the sodium scandium cadmium chloride NaScCdCl₆ [P3] was studied in HSE06, where its V/N equals 23 Å³/atom.

Within PBEsol, PtNiGe2Si2 [R-3m] (+1.2% uniaxial strain along [0001]) is found to have a V/N of 16 Å³/atom.

intermetallic MoAl₅ [P6̄2m] was studied in MACE-MPA-0 (machine-learned potential), where its V/N equals 15 Å³/atom. In the lab, MoAl5 (R-3c) shows a volume of 15.47 Å³/atom (diffraction).

Within optB88-vdW, LiCdPSe4 [I-4] is found to have a V/N of 27 Å³/atom.